Simulation summary

formula & symmetry & case & expt. & method & remark & result \\
\hline
Cd$_{2}$HgS$_{3}$ & Imm2 & -1.5% equibiaxial strain in (001) & - & MACE-MPA-0+D3(BJ) (machine-learned potential) & without LO-TO splitting & highest optical phonon frequency at Γ 280 cm⁻¹ \\
Mg$_{4}$PbSiO$_{8}$ & F$\bar{4}$3m & - & - & DFT-PBEsol & - & ΔH$_{f}$ -2.40 eV/atom \\
InGaScAlO$_{6}$ & Cm & uniaxial [010] strain of +3%, laterally clamped & - & PET-OMat-S (machine-learned potential) & - & ΔE vs. the undeformed cell 8.768 meV/atom; stress along the uniaxial loading direction (positive for tension) 7.709 GPa \\
Nb3W3C5 & Cm & -0.8% biaxial strain in the (001) plane & - & SevenNet-l3i5 (machine-learned potential) & - & atomic volume 11.7 Å³/atom \\
HfTi$_{3}$CN & Amm2 & -2% [100] uniaxial strain & - & DFT-PBEsol & - & a 3.056 Å; lattice parameter b 7.006 Å; unit-cell parameter c 7.324 Å; theoretical density 7.373 g/cm³; mean NN distance 2.096 Å; distance from carbon to the closest atom in its first coordination shell 2.076 Å \\
TaW$_{2}$Mo$_{3}$N$_{6}$ & P3m1 & - & - & DFT-PBEsol & - & density of states within about 0.4 eV of the Fermi energy 0.686 states/eV per atom \\
pyrite-type iridium(IV) oxide & - & +2% equibiaxial strain in (111) & - & PET-OMat-S (machine-learned potential) & - & lowest zone-centre optic mode frequency (negative when imaginary) 176.9 cm⁻¹ \\
CdI2-type cobaltous bromide & - & - & - & r2SCAN+rVV10 & - & lowest zone-centre optic mode frequency (negative when imaginary) 102.3 cm⁻¹ \\
SrPbTi2O6 & Fm-3m & - & - & SevenNet-0 (machine-learned potential) & - & bulk elastic modulus 166 GPa \\
ordered Sn$_{0.5}$Ge$_{0.5}$O & Pmc2$_{1}$ & - & - & DFT (LDA) & - & m$_{h}$* (harmonic average over directions) 0.570 m_e \\
A7 elemental antimony & - & +3.6% equibiaxial strain in (0001) & - & PET-OMat-S (machine-learned potential) & - & lowest zone-centre optic mode frequency (negative when imaginary) 100.1 cm⁻¹ \\
ordered CdS$_{0.2}$Te$_{0.8}$ & R3m & - & - & MACE-MPA-0 (machine-learned potential) & - & atomic volume 34.6 Å³/atom \\
FeSbTe$_{4}$ & P2/m & [010]–[001] shear strain: +5.4% & - & DFT (r2SCAN) & - & calculated bandgap 0.00 eV \\
CaCl2-type calcium dibromide & - & uniaxial [010] strain of +1%, laterally clamped & - & DFT-PBEsol & - & lowest zone-centre optic mode frequency (negative when imaginary) 34.62 cm⁻¹; mean high-frequency relative permittivity 3.294; zero-frequency electronic refractive index (directional average) 1.815 \\
Ti$_{4}$Co$_{5}$Pt & P4/mmm & +3% equibiaxial strain in (001) & - & DFT-PBE & - & a 3.117 Å; unit-cell parameter c 13.92 Å; theoretical density 8.360 g/cm³; mean NN distance 2.535 Å; distance from platinum to the closest atom in its first coordination shell 2.638 Å; distance from Pt to its farthest first-shell neighbor 3.117 Å \\
HfCoNiSi2 & I-4m2 & - & - & DFT-PBEsol & - & ΔH$_{f}$ -0.81 eV/atom \\
ordered Sn$_{0.5}$Si$_{0.5}$O$_{2}$ & C222$_{1}$ & - & - & SevenNet-l3i5 (machine-learned potential) & - & bulk elastic modulus 8 GPa \\
Si$_{2}$CGe & I$\bar{4}$2d & - & - & DFT-PBEsol & - & a 4.981 Å; unit-cell parameter c 9.619 Å; theoretical density 3.919 g/cm³; mean NN distance 2.047 Å; distance from germanium to the closest atom in its first coordination shell 2.365 Å; distance from Ge to its farthest first-shell neighbor 2.365 Å \\
SbVP$_{2}$Cl$_{2}$ & P$\bar{6}$m2 & using the SbVP$_{2}$Br$_{2}$ cell parameters & - & PBE+D3(BJ) & - & mean NN distance 2.588 Å; average distance from the Cl site to its 3 nearest neighbors 2.889 Å \\
Fe4Co3Ni & P4/mmm & - & - & DFT-PBEsol & - & density of states within about 0.2 eV of the Fermi energy 0.983 states/eV per atom; spin polarization ratio near the Fermi energy -69.50 %; largest local magnetic moment (spin contribution) 2.735 Bohr magnetons \\
hexagonal trisodium antimonide & P6$_{3}$/mmc & - & band gap = 1.1 eV (α) & HSE06@PBE & - & calculated bandgap 1.02 eV \\
Cd$_{2}$InGaO$_{5}$ & P6$_{3}$/mmc & +0.8% equibiaxial strain in (10$\bar{1}$0) & - & DFT-PBE & doubtful: the gap is so narrow that the bands may be inverted & electron effective mass 0.09 m_e \\
SnF$_{2}$ (tin difluoride) & P4$_{1}$2$_{1}$2 & -0.8% [100] uniaxial strain & unstrained SnF2 (P212121): volume = 18.11 Å³/atom (diffraction) & PET-OMat-S (machine-learned potential) & - & atomic volume 19.3 Å³/atom \\
YAlN$_{2}$ & R$\bar{3}$m & - & - & WC & - & m$_{h}$* (harmonic average over directions) 0.455 m_e \\
MoW3 & Fm-3m & - & - & MACE-MPA-0 (machine-learned potential) & - & atomic volume 15.9 Å³/atom \\
Cd$_{5}$Sn & R32 & +2% equibiaxial strain in (0001) & - & DFT-PBEsol & - & atomic volume 22.3 Å³/atom \\
SrHfNi2Sb2 & R3m & - & - & DFT-PBEsol & - & ΔH$_{f}$ -0.67 eV/atom \\
HfNiSi$_{2}$ & Pmma & - & - & DFT-PBE & - & density of states within about 0.2 eV of the Fermi energy 0.436 states/eV per atom \\
CaCdF$_{4}$ & R$\bar{3}$m & - & - & DFT-PBE & - & atomic volume 13.9 Å³/atom \\
Li$_{2}$CdSn & Fm$\bar{3}$m & - & - & PET-OMat-S (machine-learned potential) & - & lowest zone-centre optic mode frequency (negative when imaginary) 70.46 cm⁻¹ \\
ScAg$_{2}$Mg & Fm$\bar{3}$m & - & - & DFT-PBE & - & density of states within about 0.2 eV of the Fermi energy 0.731 states/eV per atom; ⟨v$_{F}$⟩ 4.885 10⁵ m/s; directionally averaged bare plasma frequency 5.190 eV; bulk resistivity × MFP, directional mean 10.52 10⁻¹⁶ Ω m² \\
ordered In$_{0.75}$Ga$_{0.25}$Se$_{0.5}$S$_{0.5}$ & P3m1 & - & - & rev-vdW-DF2 & doubtful: the gap is so narrow that the bands may be inverted & m$_{h}$* (harmonic average over directions) 0.119 m_e \\